KMgBO3 (P213): calculated and measured properties

Volume: calculated: HSEsol 12.92 Å³/atom; r²SCAN+rVV10 12.99 Å³/atom; HSE06 13.31 Å³/atom; r²SCAN 13.18 Å³/atom; r²SCANh 13.1 Å³/atom | lab: 13.30 Å³/atom (295 K, diffraction)
Density: calculated: HSEsol 2.62 g/cm³; r²SCAN+rVV10 2.6 g/cm³; r²SCAN 2.57 g/cm³; HSE06 2.54 g/cm³; r²SCANh 2.58 g/cm³ | lab: 2.543 g/cm³ (powder, X-ray density, X-ray diffraction)